Computed values

Compound, Symmetry, Case, Method, Remark, Result, experimental value
GeN₄Sn₂ (010) surface, "P2₁/m, monoclinic", 5.0 Å thin film, DFT (PBEsol), -, γ_surf 1.8 J/m², -
Zn5S2Se2Te, Imm2, -, Stillinger-Weber (force field), -, K0 87 GPa, -
LaLuO₆Y₂ (112̄0) surface, "P3m1, trigonal", 7.4 Å thin film, SevenNet-l3i5 (machine-learned potential), -, γ_surf 1.1 J/m², -
SnTe₂Zn, "Pm, monoclinic", -, DFT (PBE), -, calculated energy gap between occupied and unoccupied states 0.000 eV, -
AlIn2Ga3P6, Cm, -, DFT (PBEsol), doubtful, CBM effective mass 0.13 mₑ, -
AlTa (112̄0) surface, "R3̄m, rhombohedral", 7.3 Å thin film, DFT (PBE), -, work function φ 3.7 eV, -
C₂NbTa, "P6̄m2, hexagonal", "ruthenium on the tantalum site (site 1 of 2), 1 out of 9", DFT (PBE), -, ΔE_sub 2.3 eV, -
GeNiPdSi (100) surface, "Pmn2₁, orthorhombic", 3.4 Å thin film, DFT (PBEsol), -, work function φ 4.7 eV, -
Na2Zn2O3, P21/c, "neutral O vacancy (6-fold site), 28-atom cell, from the pure elements", PBEsol+D3(BJ), doubtful: it includes the strain energy of another functional's geometry, formation energy E_f 4.4 eV, -
Bi2BrI5, Cm, "sheet, 2 layers", PBE+D3(BJ), -, cleavage energy 0.2 J/m², -
BiTaSe4, Cm, "sheet, 1 layer", DFT-LDA, -, work function φ 5.6 eV, -
2H-TaS2, P63/mmc, "sheet, 4 layers", WC, -, electronic DOS in a window of about ±0.2 eV centered on the Fermi energy 0.726 states/eV per atom, -
MnS2, Fd-3m, "Cr substituting for Mn, 12.5% Cr", DFT (PBEsol), "doubtful: the average over energy may be far from the value at the Fermi level itself, and can even change the other way", spin polarisation near the Fermi level 11.73 %, -
TaWSe4, P-6m2, "As substituting for Se (next to 3 W), under +0.5% of biaxial strain in the (0001) plane, 6.25% As", DFT-LDA, doubtful, electronic DOS in a window of about ±0.4 eV centered on the Fermi energy 0.481 states/eV per atom, -
BiSbSeTe2, P1, "Mg substituting for Bi (next to 1 Se and 5 Te), 1 in 6", PET-OMat-S+D3(BJ) (machine-learned potential), -, ΔE_sub -1.1 eV, -
AgCo₂Ni, "P3m1, trigonal", "copper on the nickel site (site 2 of 2), with 25% copper", DFT (PBEsol), -, largest local magnetic moment (spin contribution) 1.748 μB, -
argutite (germanium oxide), -, "neutral hydrogen interstitial, 24-atom cell, O-rich growth conditions", DFT (r2SCAN), -, formation energy E_f 2.4 eV, -
IrCuAl4, I422, "neutral Ir vacancy, 24-atom cell, from the pure elements", PBE+SOC, -, formation energy E_f 2.6 eV, -
Au₃CdIn₃Pd₅Sn₃, "P3, trigonal", intermediate pair, DFT (r2SCAN), -, electronic DOS in a window of about ±0.4 eV centered on the Fermi energy 0.318 states/eV per atom, -
P2SeS2, Cm, -, PBE+D3(BJ), -, highest Gamma-point phonon wavenumber of the calculated cell 417.8 1/cm, -
SSe₂Zn₃, "P3m1, trigonal", "bromine on the selenium site (site 1 of 2), 1 out of 8", DFT (PBE), -, lattice parameter along the a axis 4.018 angstrom; cell parameter along the c axis 9.905 angstrom; mean distance between the dopant and its 4 nearest neighbours 2.702 angstrom; relative change in mean atomic volume 3.294 %, -
marcasite-type RuSb2, Pnnm, -, PET-MAD-S 1.6 (machine-learned potential), -, cell volume per atom 22 Å³/atom, volume 21.05 Å³/atom (diffraction)
ScCo6InN2, P4/mmm, "neutral Sc vacancy, 40-atom cell, from the pure elements", DFT (PBEsol), -, formation energy E_f 3.3 eV, -
AsNbPTa, "Imm2, orthorhombic", -, DFT (PBEsol), -, electronic DOS in a window of about ±0.2 eV centered on the Fermi energy 0.162 states/eV per atom; Hill shear modulus 110.2 GPa; Hill-averaged Young's modulus 278.5 GPa, -